crystal & space group & observed & functional & mean atomic volume [A^3/atom] \\
\hline
cubic dititanium carbide & - & - & r2SCAN+rVV10 & 13.2 \\
Ag2CuTaTe4 & P-42m & - & r2SCAN+rVV10 & 29.7 \\
Mg2VO3 & I4/mmm & - & DFT-r2SCAN & 9.5 \\
Hg3Br2 & Fdd2 & - & r2SCAN+D4 & 32.3 \\
ZnGeAsP & I212121 & - & r2SCAN+rVV10 & 20.9 \\
GaAlSbAs & R3m & - & r2SCAN+rVV10 & 25.8 \\
Ba2NiUO6 & Fm-3m & - & r2SCAN+U & 14.6 \\
Ti3Mn & Fm-3m & - & DFT-r2SCAN & 16.5 \\
TiTaSe & P4/nmm & - & DFT-r2SCAN & 19.1 \\
Nb5Rh & Cmmm & - & DFT-r2SCAN & 17.2 \\
Ta5W2 & I4/mmm & - & DFT-r2SCAN & 17.4 \\
Sr2DyTaO6 & P21/c & - & r2SCANh & 14.0 \\
AlTa3N4 & Pm-3m & - & DFT-r2SCAN & 10.3 \\
LaSbTe & Pnma & - & r2SCAN+rVV10 & 31.6 \\
ScInTe3 & C2/m & - & DFT-r2SCAN & 33.7 \\
fluorite-type AuGa2 & - & volume 18.57 Å³/atom (diffraction) & DFT-r2SCAN & 18.9 \\
MgZrF6 (magnesium fluorozirconate) & Fm-3m & - & DFT-r2SCAN & 15.8 \\
Y2SnTe & R-3m & - & DFT-r2SCAN & 30.3 \\
LaBiSe3 & Cmcm & - & r2SCAN+rVV10 & 28.4 \\
Sr(IO3)2·H2O & P21/c & SrH2I2O7 (C2/c): volume 13.86 Å³/atom (diffraction) & r2SCAN0 & 14.2 \\
Fe3GaSn2 & P6/mmm & - & DFT-r2SCAN & 17.1 \\
Ti3C2Sb & P63/mmc & - & DFT-r2SCAN & 13.2 \\
Na2In3Ge & Cm & - & DFT-r2SCAN & 25.9 \\
Mg3ZnTe4 & P-43m & - & DFT-HSE06 & 32.5 \\
Sr3Zn2As4 & C2/m & - & DFT-r2SCAN & 25.0 \\
HfW2O8 (hafnium tungstate) & P-3m1 & - & DFT-HSE06 & 17.5 \\
Sn4Se4Br & I4/m & - & r2SCAN+rVV10 & 28.8 \\
Li5ReN4 & Pmmn & - & r2SCAN+rVV10 & 10.6 \\
CsNbB2O6 & Pmn21 & volume 14.58 Å³/atom (diffraction) & DFT-r2SCAN & 14.8 \\
BiSc4Te3 & I4/mmm & - & r2SCAN+rVV10 & 25.6 \\
In2SnTe & I-42d & - & HSEsol & 35.1 \\
scheelite-type barium tungsten oxide & I41/a & - & r2SCAN0 & 16.7 \\